1. CdCo₃N [Pm3̄m, No. 221]: GGA-PBEsol formation energy -0.07 eV per atom
2. CuS₂ [Pnnm, No. 58], +1% [100] uniaxial strain: PET-OMat-S (machine-learned potential) volume 16.7 Å³ per atom; vs observed: unstrained CuS2 (P21): volume 15.50 Å³/atom (293 K, diffraction)
3. RbHClF [Ima2, No. 46]: GGA-PBEsol density 2.751 g/cm³, mean distance to the nearest neighbour 1.705 Å, lattice constant a 7.884 Å, lattice constant b 6.591 Å, lattice constant c 6.547 Å, mean distance from the Rb site to its 12 nearest neighbours 3.304 Å
4. CrAgSeTe [R3m, No. 160], +1.5% biaxial strain parallel to (0001): GGA-PBE (remark: doubtful: so small a gap may close between the k-points) calculated band gap 0.09 eV
5. AuNi₂Sb [Fm3̄m, No. 225]: revPBE density of states within about 0.2 eV of the Fermi level 0.642 states/eV per atom, mean Fermi velocity 4.879 10⁵ m/s
6. Hg₅S₃Se₂ [R3m, No. 160]: Stillinger-Weber (force field) (remark: without LO-TO splitting) highest zone-center phonon 343 cm⁻¹
7. Co₄NbTi [F4̄3m, No. 216], +0.75% biaxial strain parallel to (001): GGA-PBE volume 12.6 Å³ per atom
8. Al₂PAs [R3m, No. 160], -1.5% [11̄00] uniaxial strain: PET-OMat-S (machine-learned potential) energy relative to the unstrained cell 1.789 meV/atom, uniaxial stress, positive in tension -1.702 GPa
9. Ti5Te4 [I4/m]: r²SCAN lattice constant a 10.20 Å, lattice constant c 3.755 Å, density 6.379 g/cm³, mean distance to the nearest neighbour 2.796 Å; vs observed: a = 10.164, c = 3.772 Å (tetragonal)
10. Bi₂Sb₂SeTe₅ [Cm, No. 8]: HSE06@PBE calculated smallest direct gap 0.332 eV
11. CrTiSb₂ [P3̄m1, No. 164]: GGA-PBEsol formation energy -0.19 eV per atom
12. CuPt-ordered GaInP₂, +1.5% biaxial strain parallel to (0001): GW (G₀W₀@PBE) calculated smallest direct gap 1.038 eV; vs observed: unstrained Ga0.5In0.5P (CuPt-ordered, R3m): band gap 1.85 eV (298 K, ordered alloy, smallest gap observed)
13. Ga₂Ca₅As₆ [Pbam, No. 55]: GGA-PBEsol (remark: doubtful: it includes the strain energy of another functional's geometry) formation energy -0.92 eV per atom
14. Sn₅SeTe₄ [R3̄m, No. 166], +1% biaxial strain parallel to (0001): MACE-MPA-0 (machine-learned potential) energy relative to the unstrained cell 0.994 meV/atom, mean in-plane stress, positive in tension 0.504 GPa
15. Ir₂CoRh [C2/m, No. 12]: GGA-PBEsol (remark: not the ground state) density 17.26 g/cm³, mean distance to the nearest neighbour 2.612 Å, lattice constant a 8.732 Å, lattice constant b 2.666 Å, lattice constant c 4.593 Å, β of the conventional cell 100.6 °
16. BaCaZr2O6 [P4/mmm]: HSE06@PBE calculated smallest direct gap 5.478 eV
17. ScBi2AlO6 [R3]: GGA-PBEsol (remark: doubtful) hole mass (harmonic mean over directions) 2.417 m_e
18. InYN₂ [C2/m, No. 12]: SevenNet-0 (machine-learned potential) (remark: without LO-TO splitting) highest zone-center phonon 547 cm⁻¹
19. W₂S₃Se, freestanding sheet, biaxial in-plane strain ε = +2%: GFN1-xTB (tight binding) calculated smallest direct gap 1.824 eV
20. CrMoB2 [I-4m2]: MACE-MPA-0 (machine-learned potential) elastic constant C44 204.6 GPa
21. HgCdTe₂ [P3m1, No. 156], P3m1-ordered, unlike-pair fraction 25%: GGA-PBE volume 36.6 Å³ per atom
22. La₂PN [P4/mmm, No. 123]: GGA-PBE shear modulus (Hill average) 53.55 GPa, Young's modulus (Hill average) 131.8 GPa, elastic constant C11 152.3 GPa, elastic constant C12 53.25 GPa, elastic constant C13 38.51 GPa, elastic constant C33 166.9 GPa
23. Al₂Ga₂Bi₂O₉ [Pbam, No. 55]: GGA-PBEsol formation energy -2.15 eV per atom
24. AlBNAs [P6̄m2, No. 187]: PET-MAD-S 1.6+D3(BJ) (machine-learned potential) bulk modulus 78 GPa